Calculated properties

According to DFT-PBE, trigonal Fe<sub>3</sub>Ir<sub>4</sub>Ni<sub>2</sub>Si<sub>3</sub> [P-3m1, no. 164] has a calculated density of 12.36 g/cm3, a mean nearest-neighbour distance of 2.433 Å, a lattice constant a of 4.153 Å, a unit-cell edge length c of 10.23 Å and a first-shell ⟨d⟩ at the Ir site of 2.659 Å.

When LaTe (cubic, Fm-3m) is measured, the density is 6.68 g/cm³ (theoretical density). According to DFT-r2SCAN, cubic LaTe [Pm-3m, no. 221] has a calculated density of 7.211 g/cm3, a mean nearest-neighbour distance of 3.416 Å, a lattice constant a of 3.944 Å and a shortest La nearest-neighbor distance of 3.416 Å.

According to DFT-r2SCAN, tetragonal BaCaZr<sub>2</sub>O<sub>6</sub> [I-42m, no. 121] has a calculated density of 5.412 g/cm3, a mean nearest-neighbour distance of 2.205 Å, a lattice constant a of 5.773 Å, a unit-cell edge length c of 8.393 Å and a ⟨d<sub>NN</sub>⟩ (Ba site, 8-fold coordination) of 2.827 Å.

Experimentally, Nb (Im-3m) has a density of 8.55 g/cm³ (annealed sheet). At the DFT-PBEsol level, hcp Nb shows a calculated density of 8.589 g/cm3, a mean nearest-neighbour distance of 2.829 Å, a lattice constant a of 2.829 Å, a unit-cell edge length c of 5.185 Å and a ⟨d<sub>NN</sub>⟩ (Nb site, 12-fold coordination) of 2.946 Å.

According to DFT-PBE, hexagonal NbTaC<sub>2</sub> [P-6m2, no. 187] has a calculated density of 9.392 g/cm3, a mean nearest-neighbour distance of 2.139 Å, a lattice constant a of 3.705 Å, a unit-cell edge length c of 4.431 Å and a ⟨d<sub>NN</sub>⟩ (Ta site, 4-fold coordination) of 2.158 Å.

According to DFT-PBE, cubic Ni<sub>2</sub>CuSn [Pm-3m, no. 221] has a calculated density of 9.169 g/cm3, a mean nearest-neighbour distance of 2.553 Å and a lattice constant a of 6.010 Å.

At the DFT-PBEsol level, Hf5SiN8 [R-3m] shows a calculated density of 10.04 g/cm3, a mean nearest-neighbour distance of 2.028 Å, a lattice constant a of 6.311 Å, a unit-cell edge length c of 14.86 Å and a first-shell ⟨d⟩ at the Hf site of 2.130 Å.

According to DFT-PBE, Hf3SnO8 [P-4m2] has a calculated density of 9.417 g/cm3, a mean nearest-neighbour distance of 2.066 Å, a lattice constant a of 3.603 Å, a unit-cell edge length c of 10.62 Å and a ⟨d<sub>NN</sub>⟩ (Sn site, 4-fold coordination) of 2.071 Å.

According to DFT-PBE, tetragonal Hf<sub>3</sub>ZrO<sub>8</sub> [P-4m2, no. 115] has a calculated density of 9.133 g/cm3, a mean nearest-neighbour distance of 2.071 Å, a lattice constant a of 3.608 Å, a unit-cell edge length c of 10.54 Å and a ⟨d<sub>NN</sub>⟩ (Zr site, 4-fold coordination) of 2.075 Å.

At the DFT-PBEsol level, orthorhombic TiPt<sub>3</sub>Al<sub>8</sub> [C222, no. 21] shows a calculated density of 7.129 g/cm3, a mean nearest-neighbour distance of 2.619 Å, a lattice constant a of 5.269 Å, a lattice parameter b of 8.753 Å, a unit-cell edge length c of 8.577 Å and a ⟨d<sub>NN</sub>⟩ (Pt site, 10-fold coordination) of 2.636 Å.

According to DFT-PBE, tetragonal Ba<sub>2</sub>PbZr<sub>3</sub>O<sub>9</sub> [P4/mmm, no. 123] has a calculated density of 6.679 g/cm3 and a lattice constant a of 4.210 Å.

At the DFT-r2SCAN level, hexagonal Ti<sub>3</sub>Co<sub>3</sub>PbSi<sub>2</sub> [P-62m, no. 189] shows a calculated density of 7.513 g/cm3, a mean nearest-neighbour distance of 2.382 Å, a lattice constant a of 6.168 Å, a unit-cell edge length c of 3.916 Å and a ⟨d<sub>NN</sub>⟩ (Pb site, 9-fold coordination) of 2.691 Å.

In experiments on Ge (Fd-3m), the density is 5.323 g/cm³ (at STP) and a = 5.65 Å (single crystal, 300 K). At the DFT-PBE level, diamond-cubic Ge [Fd-3m, no. 227] shows a calculated density of 5.031 g/cm3, a mean nearest-neighbour distance of 2.497 Å, a lattice constant a of 5.767 Å and a shortest Ge nearest-neighbor distance of 2.497 Å.

According to DFT-PBE, trigonal MoSiC<sub>2</sub> [P3m1, no. 156] (P3m1-ordered, unlike-pair fraction 12%) has a calculated density of 5.280 g/cm3, a mean nearest-neighbour distance of 1.947 Å, a lattice constant a of 3.129 Å and a unit-cell edge length c of 21.97 Å.

According to DFT-PBE, tetragonal Sr<sub>2</sub>NbZrO<sub>6</sub> [P4/mmm, no. 123] has a calculated density of 5.409 g/cm3, a mean nearest-neighbour distance of 2.215 Å, a lattice constant a of 4.117 Å, a unit-cell edge length c of 8.249 Å and a ⟨d<sub>NN</sub>⟩ (Nb site, 6-fold coordination) of 2.045 Å.

According to DFT-PBEsol, tetragonal AgGaZr<sub>2</sub>O<sub>6</sub> [P4/mmm, no. 123] has a calculated density of 5.699 g/cm3, a mean nearest-neighbour distance of 2.179 Å, a lattice constant a of 4.024 Å, a unit-cell edge length c of 8.206 Å and a ⟨d<sub>NN</sub>⟩ (Zr site, 6-fold coordination) of 2.050 Å.

At the DFT-PBEsol level, VMo2N3 [P-3m1] shows a calculated density of 8.461 g/cm3, a mean nearest-neighbour distance of 2.102 Å, a lattice constant a of 2.795 Å and a unit-cell edge length c of 16.53 Å.

According to DFT-r2SCAN, cubic BSb [F-43m, no. 216] has a calculated density of 6.091 g/cm3, a mean nearest-neighbour distance of 2.273 Å, a lattice constant a of 5.248 Å and a ⟨d<sub>NN</sub>⟩ (Sb site, 4-fold coordination) of 2.273 Å.

At the DFT-PBE level, tetragonal P<sub>2</sub>TaOsO<sub>8</sub> [I-4, no. 82] shows a calculated density of 7.627 g/cm3, a mean nearest-neighbour distance of 1.690 Å, a lattice constant a of 4.789 Å, a unit-cell edge length c of 10.65 Å and a ⟨d<sub>NN</sub>⟩ (P site, 8-fold coordination) of 2.200 Å.

At the DFT-PBE level, cubic Ga<sub>4</sub>Sb<sub>3</sub>P [P-43m, no. 215] shows a calculated density of 5.088 g/cm3, a mean nearest-neighbour distance of 2.544 Å, a lattice constant a of 6.040 Å and a ⟨d<sub>NN</sub>⟩ (Ga site, 4-fold coordination) of 2.618 Å.

At the DFT-PBE level, tetragonal HfZr<sub>3</sub>S<sub>8</sub> [I-42m, no. 121] shows a calculated density of 4.697 g/cm3, a mean nearest-neighbour distance of 2.520 Å, a lattice constant a of 6.241 Å, a unit-cell edge length c of 12.86 Å and a ⟨d<sub>NN</sub>⟩ (S site, 2-fold coordination) of 2.552 Å.

Measurements on HfZn2 (Fd-3m) find a = 7.32 Å (diffraction). At the DFT-PBE level, cubic Laves phase HfZn<sub>2</sub> shows a calculated density of 10.36 g/cm3, a mean nearest-neighbour distance of 2.747 Å, a lattice constant a of 7.346 Å and a ⟨d<sub>NN</sub>⟩ (Hf site, 16-fold coordination) of 3.079 Å.

According to DFT-PBEsol, HfNb3Si4 [Pm] has a calculated density of 7.603 g/cm3, a mean nearest-neighbour distance of 2.513 Å, a lattice constant a of 5.064 Å, a lattice parameter b of 3.738 Å, a unit-cell edge length c of 6.573 Å and a conventional unit-cell parameter β of 90.54 °.

According to DFT-PBE, cubic Ga<sub>4</sub>P<sub>3</sub>N [P-43m, no. 215] has a calculated density of 4.376 g/cm3, a mean nearest-neighbour distance of 2.185 Å, a lattice constant a of 5.270 Å and a first-shell ⟨d⟩ at the Ga site of 2.082 Å.